Simulation summary

r2SCAN run on Ba1 Ge2 Rh2 (P21/c, no. 14) finished: cell volume per atom = 21.8 Å3/atom
r2SCAN run on FeAu4 (I4/m) finished: cell volume per atom = 16.7 Å3/atom
r2SCAN+rVV10 run on Ta2MoSe4S2 (P3m1) finished: cell volume per atom = 21.5 Å3/atom
r2SCAN run on Ac1 C3 N6 Y1 (R3, no. 146) finished: cell volume per atom = 17.9 Å3/atom
r2SCAN run on Fe5Si3 (I4/mcm) finished: cell volume per atom = 11.3 Å3/atom; vs measured: Fe5Si3 (P63/mcm): volume = 11.58 Å³/atom (diffraction)
r2SCAN run on P1 Rh5 Ti1 (P4/mmm, no. 123) finished: cell volume per atom = 14.0 Å3/atom
r2SCAN run on Pu5 Ru3 (I4/mcm, no. 140) finished: cell volume per atom = 21.9 Å3/atom; vs measured: volume = 20.83 Å³/atom (diffraction)
r2SCAN+U run on Cr1 O6 Pa1 Ru1 (P-31c, no. 163) finished: cell volume per atom = 11.5 Å3/atom
r2SCAN+rVV10 run on Pr2(C2O4)3·6H2O (P21/c, no. 14) finished: cell volume per atom = 10.4 Å3/atom; vs measured: volume = 10.83 Å³/atom (298 K, diffraction)
r2SCAN run on Al1 Cd1 Ga1 S4 (I-4, no. 82) finished: cell volume per atom = 22.8 Å3/atom
r2SCAN run on As1 In2 Pt3 (Cmcm, no. 63) finished: cell volume per atom = 19.1 Å3/atom
r2SCAN run on Ag3 Au1 Sr2 (Cm, no. 8) finished: cell volume per atom = 25.2 Å3/atom